Formula  Space group  Case  Functional  Remark  Result  experimental value
CrTiC2  R-3m  -0.8% (0001) biaxial strain  PET-MAD-S 1.6 (machine-learned potential)  -  strain energy E_s 1.999 meV per atom; average of the two in-plane principal stresses (tension taken as positive) -4.425 GPa  -
Cs4HgNi3F12  R-3m  -  PBEsol+U  -  net magnetic moment μ 0.30 μ_B/atom  -
TiHfGe2  Pmma  -  DFT-PBEsol  -  formation energy -0.52 eV/atom  -
SnHfZn2O6  R3  -  MACE-MPA-0+D3(BJ) (machine-learned potential)  without LO-TO splitting  ω_max(Γ) 721 cm⁻¹  -
Bi4Ga4CdPt  C222  4.5 GPa  DFT-PBEsol  -  cell length b 11.55 Å; density ρ 10.24 g/cm3; avg. NN distance r_NN 2.755 Å; ⟨d_NN⟩ (Pt site, 8-fold coordination) 2.753 Å  -
Nb2TiWO8  Pm  uniaxial strain ε = +1% along [001]  PET-OMat-S (machine-learned potential)  -  strain energy E_s 0.489 meV per atom; longitudinal stress in uniaxial tension (+) or compression (−) 1.349 GPa  -
PbCl2  -  atomically thin sheet  DFT-PBEsol  -  min. optical phonon freq. at Γ (imag. as negative) 83.25 cm⁻¹  -
AlAgTe2  I-42d  -  DFT (LDA)  -  cell volume per atom 29.0 Å³ per atom  volume = 29.31 Å³/atom (diffraction)
PbZnTe2  P-4m2  on the lattice of HgZnTe2  DFT-PBEsol  without LO-TO splitting  ω_max(Γ) 221 cm⁻¹  -
Li2AlGa2As  P3m1  +3% biaxial strain in the (10-10) plane  DFT-PBEsol  doubtful  strain energy E_s 8.771 meV per atom  -
CuRh  Pmma  -  DFT-r2SCAN  -  density of states within about 0.4 eV of the Fermi energy 0.969 states/eV per atom; degree of spin polarisation around E_F -36.61 %; largest local magnetic moment (spin contribution) 0.851 μ_B  -
HfSSe  R3m  -  r²SCAN+D3(BJ)  -  cell volume per atom 23.5 Å³ per atom  -
Zr2NbO6  P-3m1  +1% biaxial strain in the (0001) plane  DFT-PBE  -  relative change in the (0001) interplanar spacing -1.310 %  -
TaReS2Se2  P-6m2  -  DFT-PBE  doubtful: it includes the strain energy of another functional's geometry  formation energy -0.58 eV/atom  -
2H-WSe2  -  +1% (0001) biaxial strain  PBE+D3(BJ)  -  strain energy E_s 2.640 meV per atom; average of the two in-plane principal stresses (tension taken as positive) 2.261 GPa  -
WMoN2  P-3m1  on the lattice of TaMoN2  DFT-PBEsol  -  density of states within about 0.2 eV of the Fermi energy 0.451 states/eV per atom  -
NbVLi2O6  R3  -  revPBE  -  hole effective mass m_h* harmonically averaged over directions 2.857 m_0  -
SiO2  I41/amd  -0.8% uniaxial strain along [100]  SevenNet-0+D3(BJ) (machine-learned potential)  -  cell volume per atom 8.5 Å³ per atom  unstrained SiO2 (P3121): volume = 12.56 Å³/atom (diffraction)
Na3CuCl4  P-43m  on the lattice of Na3CuBr4  PW91  -  calculated minimum direct band gap 1.497 eV  -
Hf2Br3Cl3  Cm  -  PBE+D3(BJ)  -  cell volume per atom 26.2 Å³ per atom  -
ScLiS2  P3m1  -1% (0001) biaxial strain  SevenNet-0+D3(BJ) (machine-learned potential)  -  cell volume per atom 20.3 Å³ per atom  -
kappa-AlFe3C  Pm-3m  -  DFT-PBE  -  density of states within about 0.2 eV of the Fermi energy 0.999 states/eV per atom; degree of spin polarisation around E_F -48.71 %; largest local magnetic moment (spin contribution) 1.011 μ_B  -
MoSSe  -  sheet, +4.8% biaxial strain in its plane  revPBE  -  min. optical phonon freq. at Γ (imag. as negative) 108.1 cm⁻¹  -
HfZrGeTiO8  I-4  -  DFT-PBE  -  cell volume per atom 10.8 Å³ per atom  -
cubic WO3  -  uniaxial strain ε = +0.8% along [001]  WC  -  min. optical phonon freq. at Γ (imag. as negative) -296.5 cm⁻¹  -
CrVO4  Imma  -  rSCAN  -  net magnetic moment μ 0.50 μ_B/atom  -
CSi9  I-4  -  DFT-PBE  -  electron band mass 0.27 m_0  -
Mo2SSe3  -  sheet  DFT-r2SCAN  -  hole effective mass m_h* harmonically averaged over directions 0.591 m_0  -
TiRu2Ir  P4/mmm  -  DFT-r2SCAN  -  formation energy -0.15 eV/atom  -
HgMgO2  Amm2  -  DFT (LDA)  -  density of states within about 0.4 eV of the Fermi energy 0.083 states/eV per atom  -
RbLuSe2  R-3m  +3% uniaxial strain along [0001], other dimensions held  SevenNet-0+D3(BJ) (machine-learned potential)  -  min. optical phonon freq. at Γ (imag. as negative) 56.40 cm⁻¹  -
In2CTe  R-3m  -  PET-OMAD-S (machine-learned potential)  -  C44 24.44 GPa; Poisson's ratio (Voigt–Reuss–Hill average) 0.337; longitudinal sound velocity v_l (polycrystalline) 3.937 km s⁻¹; transverse wave speed c_T in a polycrystalline solid 1.954 km s⁻¹; elastic-constant Debye temperature T_D 240.9 K  -